formula & space group & system & theory & remark & result & experiment \\
\hline
Cr5B3 & I4/mcm & -3.6% [001] uniaxial strain & PW91 & - & density of states within about 0.4 eV of the Fermi level 0.762 states/eV per atom & - \\
YMn2Ge2C & P4/mmm & spins alternating (001) planes & DFT-PBE & - & density of states within about 0.4 eV of the Fermi level 0.672 states/eV per atom; largest spin moment on one atom 0.657 μB; energy relative to the ferromagnetic start 3.68 meV per Mn atom & - \\
WHfN2 & P-6 & +0.75% isotropic strain within the (0001) plane & DFT-PBE & - & density of states within about 0.4 eV of the Fermi level 0.164 states/eV per atom; energy relative to the unstrained cell 2.372 meV/atom; mean in-plane stress, positive in tension 4.504 GPa & - \\
Co2Ni3Si10 & R-3m & +1.6% biaxial strain in the (0001) plane, other dimensions held & DFT-PBE & - & density of states within about 0.4 eV of the Fermi level 0.240 states/eV per atom & - \\
WTa3C4 & C2/c & +0.8% [100] uniaxial strain & DFT-PBEsol & - & density of states within about 0.4 eV of the Fermi level 0.320 states/eV per atom & - \\
Pt4LuP2 & P42/mnm & in the LuNi4P2 lattice & DFT-PBEsol & - & density of states within about 0.4 eV of the Fermi level 0.434 states/eV per atom & - \\
V3TaO8 & Amm2 & -0.5% [010] uniaxial strain & DFT (r2SCAN) & - & density of states within about 0.4 eV of the Fermi level 0.298 states/eV per atom; spin polarisation near the Fermi level 99.90 %; largest spin moment on one atom 1.691 μB & - \\
Si3C & P3m1 & +0.8% isotropic strain within the (0001) plane & DFT (r2SCAN) & - & density of states within about 0.4 eV of the Fermi level 0.146 states/eV per atom; energy relative to the unstrained cell 1.444 meV/atom; mean in-plane stress, positive in tension 1.959 GPa & - \\
Mn2CuAuSb2 & Cm & +1% [001] uniaxial strain & DFT-PBE & - & density of states within about 0.4 eV of the Fermi level 0.353 states/eV per atom; largest spin moment on one atom 4.065 μB; energy relative to the unstrained cell 0.312 meV/atom; uniaxial stress, positive in tension 0.523 GPa & - \\
Cr2VNb4N7 & C2/m & - & vdW-DF-cx & doubtful & density of states within about 0.4 eV of the Fermi level 0.510 states/eV per atom; spin polarisation near the Fermi level -4.52 %; largest spin moment on one atom 2.005 μB & - \\
NbHf3S8 & P2/m & +3% axial strain along [010] at fixed cross-section & r2SCAN+D3(BJ) & doubtful & density of states within about 0.4 eV of the Fermi level 0.258 states/eV per atom & - \\
CuAl2-type chromium diantimonide & - & ferromagnetic (100) planes stacked antiferromagnetically & rSCAN & - & density of states within about 0.4 eV of the Fermi level 0.596 states/eV per atom; largest spin moment on one atom 2.413 μB & CrSb2 (orthorhombic marcasite, Pnnm): ordered moment = 1.9 μB (for Cr, neutron diffraction) \\
spinel Ti2MgO4 & - & +2% isotropic strain within the (001) plane & r2SCAN+rVV10 & - & density of states within about 0.4 eV of the Fermi level 0.442 states/eV per atom; spin polarisation near the Fermi level 78.99 %; largest spin moment on one atom 0.818 μB & - \\
Ni2W2CS & Pmn21 & - & DFT-PBE & - & density of states within about 0.4 eV of the Fermi level 0.551 states/eV per atom & - \\
W3ReO12 & P4/mmm & - & WC & doubtful & density of states within about 0.4 eV of the Fermi level 0.116 states/eV per atom & - \\
MnIr & P4/mmm & +2.4% isotropic strain within the (001) plane & DFT (LDA) & - & density of states within about 0.4 eV of the Fermi level 1.005 states/eV per atom; largest spin moment on one atom 1.723 μB; energy relative to the unstrained cell 21.13 meV/atom; mean in-plane stress, positive in tension 11.04 GPa & - \\
Mo2WTaGe4Si4 & Imm2 & pressurized to 20 GPa & rSCAN & - & density of states within about 0.4 eV of the Fermi level 0.247 states/eV per atom & - \\
WMo2ReSe8 & Pmm2 & +2% biaxial strain in the (010) plane & optB88-vdW & - & density of states within about 0.4 eV of the Fermi level 0.275 states/eV per atom; energy relative to the unstrained cell 8.030 meV/atom; mean in-plane stress, positive in tension 2.836 GPa & - \\
Ti5ZrN6 & C2/m & -3% isotropic strain within the (001) plane & DFT-PBE & - & density of states within about 0.4 eV of the Fermi level 0.392 states/eV per atom; energy relative to the unstrained cell 35.49 meV/atom; mean in-plane stress, positive in tension -19.85 GPa & - \\
ZrWS4 & C2/m & pressurized to 3 GPa & DFT (LDA) & - & density of states within about 0.4 eV of the Fermi level 0.543 states/eV per atom & - \\
Mo8ZrHf3 & R3m & - & r2SCAN+SOC & - & density of states within about 0.4 eV of the Fermi level 0.537 states/eV per atom & - \\
simple cubic tin & - & - & DFT-PBE & - & density of states within about 0.4 eV of the Fermi level 0.581 states/eV per atom; highest zone-centre vibration of the computed cell 110.5 cm⁻¹ & - \\
Sn2Ge7C3 & P3m1 & - & r2SCAN+rVV10 & - & density of states within about 0.4 eV of the Fermi level 0.243 states/eV per atom & - \\
MoAs (molybdenum monoarsenide) & P63/mmc & - & DFT-PBEsol & - & density of states within about 0.4 eV of the Fermi level 0.508 states/eV per atom & - \\